Computed values

At the PBE0 level, In2PSb in P-4m2 shows a calculated band gap of 0.94 eV.
According to LDA, TiNbCo2Pt2Al2 in Pmmm (superlattice, 1/1 stacking) (remark: doubtful: the average over energy may be far from the value at the Fermi level itself, and can even change the other way) has a density of states within about 0.4 eV of the Fermi level of 1.001 states/eV per atom.
At the PBEsol level, MgZnCd2Te4 in Pmm2 (superlattice, 1/1 stacking) shows a hole mass (harmonic mean over directions) of 0.211 m_e, a shear modulus (Hill average) of 15.27 GPa, a Young's modulus (Hill average) of 40.86 GPa, a Poisson's ratio (Hill average) of 0.338, a longitudinal speed of sound in a polycrystal of 3.433 km/s and a transverse speed of sound in a polycrystal of 1.699 km/s.
According to PBEsol, NiMn in P-6m2 (remark: doubtful) has a volume of 10.3 Å³ per atom. Measurements on NiMn (P4/mmm) find a volume of 11.89 Å³/atom (diffraction).
At the PBEsol level, Hf2ZrCB2 in P3m1 shows a density of states within about 0.4 eV of the Fermi level of 0.410 states/eV per atom.
According to PBE, CeLaTa2SeS in P4mm (superlattice, 1/1 stacking) has a density of 8.259 g/cm³, a mean distance to the nearest neighbour of 2.817 Å, a lattice constant a of 3.925 Å, a lattice constant c of 9.813 Å, a mean distance from S to its 5 nearest neighbours of 2.708 Å and a mean distance from Se to its 5 nearest neighbours of 3.025 Å.
At the LDA level, a two-dimensional structure of WSSe (180°-twisted bilayer, S-on-W stacking) shows a calculated smallest direct gap of 1.313 eV.
According to HSE06, MnPtTeSe in Pmma (1 + 1 superlattice) (remark: not the ground state) has a calculated band gap of 0.00 eV.